Simulation summary

Compound  Symmetry  Method  Remark  Result  experimental value
Y8CuTe4Se3  R-3m  r2SCAN+rVV10  -  interband contribution to ε2 at 3 eV 5.1; interband contribution to ε2 at 5 eV 8.7  -
As4GeK2Mg3  C222  r2SCAN+rVV10  -  ΔE(VB1–VB2) 0.16 eV  -
Al3GaIr2  Pmc21  r2SCAN meta-GGA  -  N(EF) 0.23 per eV per atom  -
Ca3Ni2Sn3  C2/m  r2SCAN meta-GGA  -  DOS at the Fermi level (SOC included) 0.56 per eV per atom  -
AlCTaZr  P-6m2  r2SCAN meta-GGA  -  resistivity × MFP, worst axis 20.7 ×10⁻¹⁶ Ω m²  -
AsCd2Ge2P3  C2  r2SCAN meta-GGA  -  electron density-of-states effective mass 0.084 mₑ; effective DOS Nc (T = 300 K) 6.2e+17 cm⁻³; splitting between the lowest and second-lowest conduction bands 0.57 eV; valence-band hole effective mass 0.30 mₑ; hole density-of-states effective mass 0.33 mₑ; VB effective density of states at 300 K 4.8e+18 cm⁻³  -
Ga3MnSr  I-4m2  r2SCAN meta-GGA  -  average QTAIM atomic volume of Sr 19.0 Å3; average QTAIM atomic volume of Mn 16.9 Å3; average QTAIM atomic volume of Ga 22.5 Å3  -
IrNi2Sn  P4/mmm  r2SCAN meta-GGA  metallic, and in good metals electrons carry most of the heat  K/G 2.15; longitudinal acoustic velocity 5.12 km/s; transverse acoustic velocity 2.74 km/s; average acoustic velocity 3.06 km/s; Debye temperature θD 381 K; κL,min 1.0 W/m·K  -
Ba6Br3IrSe2  C2/m  HSE06 hybrid DFT  -  calculated bandgap 0.0 eV  -
GaMg6Rh5  Immm  r2SCAN meta-GGA  metallic, and in good metals electrons carry most of the heat  K/G 2.15; longitudinal acoustic velocity 5.29 km/s; transverse acoustic velocity 2.83 km/s; average acoustic velocity 3.16 km/s; Debye temperature θD 382 K; κL,min 1.0 W/m·K  -
B10Ba4ClF2NaO18  P21/c  r2SCAN meta-GGA  -  elastic stiffness constant C11 160 GPa; elastic stiffness constant C12 37.6 GPa; elastic stiffness constant C13 53.0 GPa; elastic stiffness constant C22 129 GPa; elastic stiffness constant C23 42.5 GPa; elastic stiffness constant C33 164 GPa  -
Li4BeO3  Cc  r2SCAN meta-GGA  -  average Bader charge of Li 0.88 e; average Bader charge of Be 1.73 e; average Bader charge of O -1.75 e  -
magnesium thiogallate  I-42m  r2SCAN meta-GGA  -  average Bader charge of Mg 1.68 e; average Bader charge of Ga 1.33 e; average Bader charge of S -1.08 e  -
Cl5FeNaTl  C2/c  HSE06 hybrid DFT  -  magnitude of the largest Fe magnetic moment within atomic spheres 3.94 μB; magnitude of the largest Cl magnetic moment within atomic spheres 0.15 μB  -
CeCu2LuO2S2  P4mm  r2SCAN meta-GGA  -  Lu–O nearest-neighbor distance 2.19 angstrom; Ce–O nearest-neighbor distance 2.33 angstrom; Cu–S nearest-neighbor distance 2.37 angstrom  -
CoO12P4  P-1  r2SCAN+U  -  effective mass of electrons at an angle of 28° to [110] 12 mₑ  -
CaMg2Ag3  P4/mmm  r2SCAN meta-GGA  -  average QTAIM atomic volume of Ca 14.7 Å3; average QTAIM atomic volume of Mg 6.7 Å3; average QTAIM atomic volume of Ag 31.3 Å3  -
Al2CoCrRh2Ti2  P-4m2  r2SCAN meta-GGA  -  interband contribution to ε2 at 0.5 eV 22; interband contribution to ε2 at 0.75 eV 31; interband contribution to ε2 at 1 eV 27; interband contribution to ε2 at 1.25 eV 25; interband contribution to ε2 at 1.5 eV 24; interband contribution to ε2 at 2 eV 24  -
chalcopyrite AsGa2P  -  HSE06 hybrid DFT  -  calculated bandgap 2.1 eV  AsGa2P (alloy, F-43m): band gap = 2.0 eV (300 K)
Ca2InPSb  P21/m  r2SCAN+rVV10  -  heat of formation -0.9 eV atom⁻¹  -
CuF6NiRh  P42nm  r2SCAN+U  -  effective mass of electrons 4.90 mₑ  -
Ge6Rh7Sc4  Im-3m  r2SCAN meta-GGA  -  N(EF) 0.44 per eV per atom  -
BiMg2S  R-3m  r2SCAN meta-GGA  -  average QTAIM atomic volume of Mg 6.6 Å3; average QTAIM atomic volume of Bi 43.0 Å3; average QTAIM atomic volume of S 32.6 Å3  -
Bi5Sr8Te  I-4  r2SCAN+rVV10  -  average Bader charge of Sr 1.37 e; average Bader charge of Bi -1.88 e; average Bader charge of Te -1.55 e  -
GeNiSr  C2/m  r2SCAN meta-GGA  -  plasma frequency 2.97 eV; RMS Fermi velocity 3.65 ×10⁵ m/s; ρλ 23.3 ×10⁻¹⁶ Ω m²; lowest plasma frequency ωp 2.17 eV; maximum plasma frequency 3.68 eV; ρλ along the most favorable axis 15.4 ×10⁻¹⁶ Ω m²  -
F8MgNa6  Fm-3m  r2SCAN meta-GGA  -  electron density-of-states effective mass 0.60 mₑ; effective DOS Nc (T = 300 K) 1.2e+19 cm⁻³; splitting between the lowest and second-lowest conduction bands 4.24 eV; valence-band hole effective mass 15 mₑ; hole density-of-states effective mass 31 mₑ; VB effective density of states at 300 K 4.3e+21 cm⁻³  -
Rb4BeAs2  R-3m  r2SCAN+rVV10  -  ΔE(VB1–VB2) 0.12 eV  -
C7H10O6  P21  r2SCAN+rVV10  -  effective mass of electrons 4.50 mₑ  -
BaGe2Pt  Cmcm  r2SCAN meta-GGA  -  N(EF) 0.52 per eV per atom  -
Ag2Hf3In2  C2/m  r2SCAN meta-GGA  -  atomic volume 20 Å^3/atom  -
AlCsF6Hg  Imma  r2SCAN meta-GGA  -  average Bader charge of Cs 0.95 e; average Bader charge of Hg 1.36 e; average Bader charge of Al 2.64 e; average Bader charge of F -0.82 e  -
Ba2HfSe4  I4/mmm  r2SCAN+rVV10  -  elastic stiffness constant C11 114 GPa; elastic stiffness constant C12 23.4 GPa; elastic stiffness constant C13 27.7 GPa; elastic stiffness constant C33 104 GPa; elastic stiffness constant C44 19.1 GPa; elastic stiffness constant C66 23.3 GPa  -